Calculated properties

Formula  Space group  System  Method  Remark  Result  expt.
NaC9H7O7  P-1  -1.5% axial strain along [001] at fixed cross-section  DFT-r2SCAN  -  calculated lowest direct band-gap energy E_dir 3.613 eV  -
Rb4AuI2Cl  Imma  -  DFT-HSE06  -  energy relative to the P2/m ordering 1.927 meV atom⁻¹  -
MnP-type ZrTe  -  at p = 2 GPa  LAK  -  density of states within about 0.2 eV of the Fermi energy 0.375 states/eV per atom  -
BaAgSb  P-6m2  -  DFT-r2SCAN  -  formation energy -0.92 eV atom⁻¹  -
Mg5Ag6In  Immm  -  r2SCAN+SOC  -  V/N 18.2 Å3/atom  -
In4SnC2S  P-6m2  -  TPSS  -  density of states within about 0.2 eV of the Fermi energy 0.213 states/eV per atom  -
Mn2SiSe4  I-42m  -  PBEsol+DMFT  -  largest paramagnetic-state d-shell local moment at long times 4.736 Bohr magnetons; maximum equal-time d-shell moment 4.764 Bohr magnetons  -
Ba2AsH  P4/nmm  -  vdW-DF3-opt2  -  stiffness matrix element C13 14.74 GPa; stiffness matrix element C33 94.34 GPa; stiffness matrix element C44 12.83 GPa; Poisson's ratio (Hill) 0.276; polycrystalline longitudinal sound velocity 3.436 km s⁻¹; transverse sound velocity v_t of the polycrystalline aggregate 1.910 km s⁻¹  -
Li2Lu2Pd2SnSi  R3m  using the Li2Lu2Pd2SiGe cell parameters  DFT-r2SCAN  -  mean NN distance 2.683 Å; mean bond length between the Sn site and its 8 nearest neighbours 2.787 Å  -
Mo2GaSi  P63/mmc  -  optB88-vdW  -  density of states within about 0.2 eV of the Fermi energy 0.590 states/eV per atom  -
KScS2  C2  -  PET-MAD-S 1.6 (machine-learned potential)  without LO-TO splitting  highest phonon wavenumber at q = 0 (without LO–TO splitting) 419 cm⁻¹  -
Cr2PdTe6  P-31m  at p = 2 GPa  DFT-HSE06  -  calculated bandgap energy 0.00 eV  -
Mn3P  I-4  -  SevenNet-l3i5 (machine-learned potential)  -  V/N 10.9 Å3/atom  volume 12.13 Å³/atom (diffraction)
RbAu3S2  C2/m  -  SCAN  -  formation energy -0.42 eV atom⁻¹  -
V2NbCo3  P4/mmm  -  DFT-r2SCAN  doubtful: it relaxed to a cell whose proportions differ from the given one's by over 8%  frequency of the lowest Γ-point optical mode (negative values denote imaginary frequencies) 126.7 cm⁻¹  -
MoRh  Cmmm  -  DFT-r2SCAN  -  mass density 11.21 g/cc; mean NN distance 2.588 Å; cell parameter a 6.417 Å; lattice parameter b 6.617 Å; length of lattice vector c 2.774 Å; mean bond length between the Mo site and its 11 nearest neighbours 2.719 Å  -
AgCd2SbSe4  Cm  -  DFT-r2SCAN  -  formation energy -0.42 eV atom⁻¹  -
NdPd2Sn2  I4/mmm  -3% uniaxial strain along [100]  DFT-r2SCAN  doubtful: the cells may be in different spin or electronic states, so their differences needn't come from the stated change  magnetic moment 0.73 Bohr magnetons per atom  -
MoGe2  P6_222  ε_biax = +1.5% in the (0001) plane  r2SCAN0  -  strain energy per atom 7.281 meV atom⁻¹; average in-plane stress (σ_xx + σ_yy)/2 (tensile > 0) 5.156 GPa  -
IrCu11  P-62m  ε_biax = +1.5% in the (11-20) plane  DFT-r2SCAN  -  strain along the (11-20) plane normal -1.578 %  -
Mg4Sn3S7  Imm2  -  DFT-r2SCAN  -  mass density 3.831 g/cc; mean NN distance 2.632 Å; cell parameter a 3.804 Å; lattice parameter b 5.548 Å; length of lattice vector c 27.84 Å; mean bond length between the Mg site and its 6 nearest neighbours 2.677 Å  -
Ni6CoSi7  P4/mmm  -  DFT-r2SCAN  -  V/N 10.9 Å3/atom  -
FePt5  Cmmm  spins alternating (010) planes  N12  -  density of states within about 0.4 eV of the Fermi energy 1.120 states/eV per atom; largest local spin magnetic moment μ_spin 3.057 Bohr magnetons  -
WMoS4  Pmmn  -  RPA@r2SCAN  -  E_rel (reference: P-6m2 ordering, 0% unlike pairs) -0.051 meV atom⁻¹  -